| crystal | space group | case | method | remark | electron affinity (EA) [eV] | lab value |
|---|---|---|---|---|---|---|
| wurtzite GaSb (11-20) | P6_3mc, no. 186 | 8.6 Å thin film | PBEsol | - | 3.9 | GaSb (F-43m): electron affinity 4.06 eV (approximate value) |
| CdZn3O4 | P3m1 | (11-20) surface, 8.4 Å film | PBEsol+D3 | - | 4.6 | - |
| SnS2 (001) | Fd-3m, no. 227 | 10.3 Å thin film | PBEsol | - | 5.1 | SnS2 (2H polytype, hexagonal layered, P-3m1): electron affinity 4.16 eV (single crystal, (001) face, 300 K, IPES and XPS secondary electron cut-off) |
| α-cristobalite SiO2 (001) | - | 8.8 Å thin film | PBEsol | - | 4.5 | SiO2 (phase not stated): electron affinity 0.9 eV |
| SrCaPCl (110) | P4/mmm, no. 123 | 12.1 Å thin film | HSE06 | - | 2.3 | - |
| SnC | P63mc | (10-10) surface, 6.2 Å film, hydrogen-capped | vdW-DF-C09 | - | 2.3 | - |
| LuVAs2Cl2 | Pm, no. 6 | nanosheet, thickness 1 layer | PBE+D3(BJ) | doubtful | 4.9 | - |
| BiSb3S3Te3 | - | Se_Te (site 1 of 3) in a sheet, 1 out of 6 | PBEsol+D3 | doubtful | 4.3 | - |
| ZnPbNP (11-20) | P3m1, no. 156 | 3.8 Å thin film | PBE+D3(BJ) | - | 4.7 | - |
| GeSn2N4 | P21/m | (010) surface, 8.3 Å film | RPBE | - | 5.2 | - |
| In2Ga2P3As (11-20) | R3m, no. 160 | 4.1 Å thin film | HSE06 | - | 3.4 | - |
| AlP | - | sheet | PBEsol | - | 3.1 | - |
| GeBi2Te4 | R3m, no. 160 | nanosheet, thickness 1 layer | rev-vdW-DF2 | doubtful | 5.0 | - |
| rocksalt CaTe (110) | Fm-3m, no. 225 | 4.5 Å thin film | PBE+D3(BJ) | - | 2.5 | CaTe (Fm-3m): electron affinity 3.53 eV (temperature dependence of conductivity and thermionic emission) |
| β-InSe | P6_3/mmc, no. 194 | nanosheet, 3-layer-thick film | r2SCAN+D3(BJ)-ATM+SOC | - | 4.5 | InSe (layered, R3m): electron affinity 4.45 eV (few layers) |
| WZ AlAs (11-20) | - | 8.1 Å thin film | HSE06 | - | 3.6 | AlAs (F-43m): electron affinity 3.5 eV (300 K) |
| In3Sb3SeS5Te3 | - | sheet | LDA | doubtful | 5.4 | - |
| Al2SeS | R3m | sheet, 3 layers | PBE+rVV10L | doubtful | 4.1 | - |
| wurtzite GaP (11-20) | P6_3mc, no. 186 | 5.7 Å thin film | HSE06@PBE | - | 4.3 | GaP (F-43m): electron affinity 3.75 eV |
| PbBrI | P3m1 | sheet, 2 layers | PBEsol | doubtful | 3.7 | - |
| LiGaAsI (11-20) | R3m, no. 160 | 8.3 Å thin film | PBE | - | 3.7 | - |
| ordered Mg0.5Zn0.5Se (11-20) | R3m, no. 160 | 8.2 Å thin film | PBEsol+D3 | - | 3.5 | - |
| InGa2P3 (100) | Imm2, no. 44 | 7.9 Å thin film | r2SCAN | - | 4.0 | - |
| MgS (10-10) | P6_3mc, no. 186 | 3.4 Å thin film | LDA | - | 2.9 | - |